Simulation summary

formula, symmetry, case, method, volume [Å³/atom], expt.
rhombohedral AlBiO3, -, at 5 GPa, PBEsol, 10.7, -
TiSnSr2O6, P4/mmm, -, CHGNet 0.3.0+D3(BJ) (machine-learned potential), 12.9, -
ordered Hf0.25Zr0.5Ti0.25O2, P-4m2, -, SevenNet-0 (machine-learned potential), 11.2, -
MoAg, Cmmm, -, LAK, 17.4, -
magnesium titanium trioxide, P4mm, at 5 GPa, SCAN, 11.6, MgTiO3 (R-3) at ambient pressure: volume = 10.25 Å³/atom (diffraction)
ordered Hf0.5Ti0.5N, P4/mmm, -, r²SCAN, 10.7, -
CdI2-type hafnium(IV) sulfide, -, -1% biaxial strain in the (0001) plane, PBE+D3(BJ), 21.2, -
SnAg2Au, Amm2, -, PBE, 19.5, -
Sn2Ir, Fm-3m, -, PBEsol, 21.3, volume = 21.22 Å³/atom (diffraction)
germanium-III, -, -, RPBE, 22.3, volume = 20.45 Å³/atom (diffraction)
MgCaF4, Cmmm, +3.6% uniaxial strain along [100], LDA, 13.2, -
CsCl-type RhY, -, -, PBE, 20.3, volume = 19.77 Å³/atom (diffraction)
ordered Ga0.5Al0.5As, P3m1, +2.4% biaxial strain in the (0001) plane, r²SCAN, 23.7, -
NbKO2S, P4mm, +4.5% biaxial strain in the (001) plane, PBE, 19.4, -
GeF2, Pnma, -, rev-vdW-DF2, 16.0, GeF2 (P212121): volume = 16.73 Å³/atom (diffraction)
ordered In0.2Ga0.2Al0.6P, Imm2, -, PBE+D4, 21.3, -